{"compound": "Ba4MgAgSi2", "space_group": "I4/mcm", "system": "(211) surface", "method": "r²SCAN", "workfunction [eV]": 1.96}
{"compound": "BiSc2F3", "space_group": "P2/m", "method": "r2SCAN+rVV10", "average volume per atom [Å3/atom]": 20.4}
{"compound": "Nb7V2O9", "space_group": "P4/mmm", "method": "r²SCAN", "calculated band-gap energy [eV]": 0.00}
{"compound": "Sb₃Te₇", "space_group": "C2, No. 5", "method": "r2SCAN+rVV10", "mass density [g/cm³]": 6.37, "E_compound − E_competing phases [meV per atom]": 7, "cohesive energy [eV/atom]": 2.68, "density of states at the Fermi level [per eV per atom]": 0.08}
{"compound": "BiCdLi", "space_group": "Pnma, No. 62", "method": "r2SCAN+D4", "heat of formation [eV/atom]": -0.27}
{"compound": "FeNbO2F4", "space_group": "C2", "method": "r2SCAN+U+rVV10", "magnetization M [Bohr magnetons per atom]": 0.00}
{"compound": "IrSF", "space_group": "P4₂mc, No. 105", "method": "r2SCAN+rVV10", "heat of formation [eV/atom]": -0.87}
{"compound": "Co₅La₆GeC₅", "space_group": "Pmmm, No. 47", "method": "PBEsol+DMFT at 600 K with a fixed double counting, paramagnetic", "paramagnetic DMFT band gap [eV]": 0.0, "DMFT mass enhancement": 2.37, "Sommerfeld coefficient γ per formula unit from DMFT [mJ/(mol K²)]": 105.6, "largest unscreened (instantaneous) local moment along one axis within DMFT [μ_B]": 1.58, "largest long-lived local moment along one axis in paramagnetic DMFT [μ_B]": 0.78}
{"compound": "BaRb₆I₈", "space_group": "Fm3̄m, No. 225", "method": "r²SCAN", "K_0 [GPa]": 9}
{"compound": "Ga₃Ni₄Mn₃La₂", "space_group": "P6/mmm, No. 191", "method": "r²SCAN", "heat of formation [eV/atom]": -0.37}
{"compound": "cobalt(II) sulfide", "space_group": "P6₃mc, No. 186", "method": "r2SCAN+rVV10", "average volume per atom [Å3/atom]": 17.6, "experiment": "CoS (P63/mmc): volume = 12.66 Å³/atom (diffraction)"}
{"compound": "ScMnMg₃N₄", "space_group": "P2₁/m, No. 11", "method": "r²SCAN", "mass density [g/cm³]": 3.47, "E_compound − E_competing phases [meV per atom]": 142, "cohesive energy [eV/atom]": 4.52, "density of states at the Fermi level [per eV per atom]": 0.08}
{"compound": "HfGdLiO₄", "space_group": "C2/m, No. 12", "method": "r²SCAN", "calculated band-gap energy [eV]": 4.80}
{"compound": "CuNdO₃", "space_group": "Pbcm, No. 57", "method": "r2SCAN+U", "mass density [g/cm³]": 6.39, "E_compound − E_competing phases [meV per atom]": 36}
{"compound": "InYBa₃Sb₄", "space_group": "P2₁/m, No. 11", "method": "r²SCAN", "average volume per atom [Å3/atom]": 37.7}
{"compound": "sodium aluminum fluoride", "space_group": "P2₁/c, No. 14", "method": "r²SCAN", "modulus of rigidity (G) [GPa]": 32, "Young's modulus [GPa]": 81, "experiment": "shear modulus = 27 GPa (polycrystal, 99.5% dense, resonance frequency and static compression), Young's modulus = 68 GPa (polycrystal, 99.5% dense, resonance frequency and static compression)"}
{"compound": "CaFe3Ti4O12", "space_group": "Im-3", "method": "r2SCAN+U", "average volume per atom [Å3/atom]": 10.5}
{"compound": "Mn₃MgTe₆(0001) surface", "space_group": "P3̄1c, No. 163", "method": "r²SCAN", "surface energy [J m-2]": 0.32}
{"compound": "SiAs2Se5", "space_group": "C2/m", "method": "r2SCAN+rVV10", "average volume per atom [Å3/atom]": 25.4}
{"compound": "MgGaAt5", "space_group": "P-1", "method": "r2SCAN+rVV10", "heat of formation [eV/atom]": -0.60}
{"compound": "Ag4CdFe2SnO8", "space_group": "C2/m", "method": "r²SCAN", "average volume per atom [Å3/atom]": 13.6}
{"compound": "CoTeO₄", "space_group": "P2₁/c, No. 14", "method": "r²SCAN", "maximum atomic magnetic moment μ_max [μ_B]": 2.57, "volume magnetization μ_0M [T]": 0.00, "E(lowest non-FM order) − E(FM) [meV per magnetic atom]": -24}
{"compound": "Mn₇V₂Nb₃(101̄1) surface", "space_group": "R3m, No. 160", "method": "r²SCAN", "surface energy [J m-2]": 2.29}
{"compound": "MnCrVTi₃C", "space_group": "F4̄3m, No. 216", "method": "r²SCAN", "mass density [g/cm³]": 5.42, "E_compound − E_competing phases [meV per atom]": 74, "cohesive energy [eV/atom]": 5.03, "density of states at the Fermi level [per eV per atom]": 0.57}
{"compound": "SrNbWTe5", "space_group": "P21/m", "method": "r²SCAN", "average volume per atom [Å3/atom]": 30.4}
{"compound": "InFeO₃", "space_group": "P6₃mc, No. 186", "method": "r2SCAN+U", "calculated direct band gap [eV]": 2.06}
{"compound": "TiZrAs₂Te₂", "space_group": "Pmmm, No. 47", "method": "r2SCAN+rVV10", "magnetization M [Bohr magnetons per atom]": 0.00}
{"compound": "Cd₄Hg₂Tl₂Te₇", "space_group": "P4₂nm, No. 102", "method": "r2SCAN+rVV10", "magnetization M [Bohr magnetons per atom]": 0.00}
{"compound": "WTaCaC", "space_group": "C2/m, No. 12", "method": "r²SCAN", "magnetization M [Bohr magnetons per atom]": 0.01}
{"compound": "TiVO3", "space_group": "R-3", "method": "r2SCAN+U", "average volume per atom [Å3/atom]": 10.5}
{"compound": "BiSbSe₄", "space_group": "C2/m, No. 12", "method": "r2SCAN+rVV10", "heat of formation [eV/atom]": -0.29}
{"compound": "Sn2MoTe5", "space_group": "P312", "method": "r2SCAN+rVV10", "magnetization M [Bohr magnetons per atom]": 0.00}